Computed values

- monoclinic ZrHf₃Si₂Ge₂ (Pm, No. 6): revPBE volume 18.3 Å³ per atom
- K2AgCoF6 (Fm-3m): MACE-MPA-0 (machine-learned potential) volume 16.3 Å³ per atom
- orthorhombic Sn₃GeO₈ (Immm, No. 71): rigid-ion Morse (force field) volume 11.3 Å³ per atom
- trigonal Y₃C₂Br (P3̄m1, No. 164): GGA-PBEsol volume 18.9 Å³ per atom
- monoclinic AgS (C2/c, No. 15): SevenNet-l3i5 (machine-learned potential) volume 21.3 Å³ per atom
- rhombohedral ZrAg (R3̄m, No. 166): GGA-PBEsol volume 19.2 Å³ per atom; vs expt.: ZrAg (P4/nmm): volume = 19.85 Å³/atom (diffraction)
- trigonal PbCdTe₂ (P3m1, No. 156): PET-OMat-S (machine-learned potential) volume 42.2 Å³ per atom
- SbB3N4 (P-6m2): LDA volume 10.6 Å³ per atom
- Sc3Al2N5 (R-3m), +0.8% biaxial strain in the (0001) plane: GGA-PBE volume 10.4 Å³ per atom
- orthorhombic ScFeTa₂O₈ (Imm2, No. 44): GGA-PBE volume 11.8 Å³ per atom
- orthorhombic In₃AlP₃As (Aem2, No. 39): GGA-PBEsol volume 24.6 Å³ per atom
- rhombohedral Co₂PtNi₂ (R3m, No. 160), biaxial ε∥ = +1.2%, (112̄0) plane: EAM (force field) volume 11.9 Å³ per atom
- hexagonal Ta₂CN (P6̄m2, No. 187): GGA-PBE volume 11.3 Å³ per atom
- orthorhombic TiVO₄ (Cmmm, No. 65), biaxial ε∥ = +1%, (001) plane: GGA-PBE volume 10.5 Å³ per atom
- orthorhombic SnPb₂S₃ (Immm, No. 71), biaxial ε∥ = +1.5%, (001) plane: WC volume 25.4 Å³ per atom
- NaH6TeO6F (R3): PET-OMAD-S (machine-learned potential) volume 9.4 Å³ per atom